When ScAlO3 in Cm (-0.8% uniaxial strain along [100]) is calculated with SevenNet-l3i5 (machine-learned potential), the average volume per atom is 11.0 Å3/atom. In the lab, unstrained ScAlO3 (Pnma) shows a volume of 9.30 Å³/atom (293 K, diffraction).

We ran RPBE on tetragonal GeSb2Se4 in I-4m2 and found that its average volume per atom is 28.5 Å3/atom.